Computed values

When Au₅CuSn₆ [P3̄m1, trigonal] (+1.6% biaxial strain parallel to (0001)) is calculated with DFT (PBEsol), the density of electronic states g(E) within roughly 0.4 eV on either side of the Fermi level is 0.345 states/eV per atom, the strain energy is 5.701 meV/atom and the average of the two in-plane principal stresses (tension taken as positive) is 2.494 GPa.
We ran MACE-MPA-0+D3(BJ) (machine-learned potential) on BaAl₂ZrO₆ [R32, rhombohedral] and found that its cell volume per atom is 11 Å^3/atom.
As measured, Ca2Pb (Pnma) has a band gap of 0.46 eV (temperature dependence of resistivity). When Ca2Pb [Fm-3m] is calculated with DFT (PBE), the theoretical minimum direct energy gap is 0.742 eV.
When Ti₃Sn₃N₈ [P6̄, hexagonal] is calculated with DFT (PBE), the electron band mass is 0.46 m0.
When Cd₄Al₆O₁₂S [I4̄3m, cubic] (uniaxially strained by -3% along [111], zero transverse strain) is calculated with DFT (PBE), the strain energy is 6.943 meV/atom and the uniaxial stress (+ tensile, − compressive) is -4.534 GPa.
When a sheet of TiSSe is calculated with r2SCAN meta-GGA, the average nearest-neighbour interatomic distance is 2.479 Å, the thickness between the outermost atoms is 3.270 Å, the a-axis lattice constant is 6.840 Å, the lattice parameter b is 11.85 Å and the average Ti-site bond length (6 nearest neighbors) is 2.511 Å.
We ran DFT (PBE) on VTaO₄ [R3̄m, rhombohedral] and found that its ρ is 8.203 g/cm³, its average nearest-neighbour interatomic distance is 2.079 Å, its a-axis lattice constant is 3.552 Å, its c is 16.45 Å and its average V-site bond length (8 nearest neighbors) is 2.171 Å.
When TaNbC₂ [P6̄m2, hexagonal] is calculated with revPBE, the density of electronic states g(E) within roughly 0.2 eV on either side of the Fermi level is 0.436 states/eV per atom and the mean carrier speed at the Fermi energy is 6.127 10⁵ m/s.